First-principles data

crystal	symmetry	system	method	atomic volume [Å³/atom]	experimental value
Ti4C3N	R-3m	+0.75% biaxial strain in the (0001) plane	GFN1-xTB (tight binding)	10	-
Ag6ZnIn	P4/mmm	-1.6% uniaxial strain along [100]	PET-MAD-S 1.6 (machine-learned potential)	17	-
delta-AuSn	P6$_3$/mmc	-	r²SCAN	23	volume = 22.35 Å³/atom (diffraction)
Zn$_6$WO$_8$	Fm$\bar{3}$m	-	SevenNet-l3i5 (machine-learned potential)	11	-
ordered Mg$_{0.5}$Zn$_{0.5}$SiAs$_2$	I$\bar{4}$	-3.6% uniaxial strain along [110]	MACE-MPA-0 (machine-learned potential)	23	-
Fe$_6$TeSe$_5$	R3	at 2 GPa	r²SCAN	18	-
LaPt$_3$B	P6/mmm	-1.6% biaxial strain in the (0001) plane	r²SCAN	17	-
CdZnIn4O8	F-43m	-	MACE-MPA-0+D3(BJ) (machine-learned potential)	14	-
WN	P6$_3$/mmc	-	PBE	10	WN (P-6m2): volume = 10.23 Å³/atom (diffraction)
ordered In$_{0.2}$Al$_{0.8}$P$_{0.6}$As$_{0.4}$	R3m	+2.4% biaxial strain in the (0001) plane	PBE	24	-
GaScAl$_2$O$_6$	R3	-2% biaxial strain in the (0001) plane	PBEsol	9	-
Ge$_2$Bi$_2$STe$_4$	R3m	-	vdW-DF-C09	30	-
ZnCdAl	P4mm	-2% uniaxial strain along [110]	PBE+D3(BJ)	18	-
Zn3SSeTe	P3m1, No. 156	+0.75% (0001) biaxial strain	PET-OMat-S (machine-learned potential)	25	-
Ga$_3$ScO$_6$	Cm	-	GFN1-xTB (tight binding)	11	-
KLuS$_2$	R$\bar{3}$m	at 1 GPa	MACE-MPA-0 (machine-learned potential)	25	KLuS2 (R-3m) at ambient pressure: volume = 24.61 Å³/atom (301 K, diffraction)
Cr$_2$NF$_2$Cl	Pmmm	-	PBEsol	12	-
Ca$_3$LaGe$_8$	P$\bar{4}$m2	+1% biaxial strain in the (100) plane	PET-OMAD-S (machine-learned potential)	23	-
ordered Sc$_{0.5}$In$_{0.5}$N	P4/mmm	-	LAK	12	-
ReWMoO9	P2/m	-	PET-OMat-S (machine-learned potential)	15	-
MnB$_2$	P6/mmm	at 10 GPa	PBEsol	7	MnB2 (P6/mmm) at ambient pressure: volume = 7.93 Å³/atom (diffraction)
ordered Ga$_{1.5}$Al$_{0.5}$NAs	Cmm2	-1% biaxial strain in the (001) plane	PBEsol	16	-
ordered ZnS$_{0.6}$Se$_{0.4}$	R3m	-1.5% biaxial strain in the (10-10) plane	Stillinger-Weber (force field)	21	-
ordered In$_{0.5}$Ga$_{0.25}$Al$_{0.25}$Sb	P3m1	-	PBE	33	-
K$_2$ScBO$_4$	F$\bar{4}$3m	-	r2SCAN+SOC	15	-
Li$_4$ZrS$_3$O	Cmc2$_1$	+1.6% uniaxial strain along [100]	PET-MAD-S 1.6 (machine-learned potential)	18	-
Hf$_2$Ti$_3$B$_2$C$_3$	Cm	+1% biaxial strain in the (010) plane	PBE	12	-
Ga$_2$AlPAs$_2$	Cm	-	vdW-DF-cx	23	-
Al3NPAs	P3m1	+2.4% uniaxial strain along [0001]	r2SCAN+D4	18	-
HfZr$_2$N$_3$	P$\bar{3}$m1	+2% biaxial strain in the (0001) plane	PBE	12	-
NiMn	R-3m	-1.5% biaxial strain in the (0001) plane	LDA	10	unstrained NiMn (P4/mmm): volume = 11.89 Å³/atom (diffraction)
TiO2-II	Pbcn	-	PET-MAD-S 1.6 (machine-learned potential)	10	TiO2 (P42/mnm): volume = 10.40 Å³/atom (diffraction)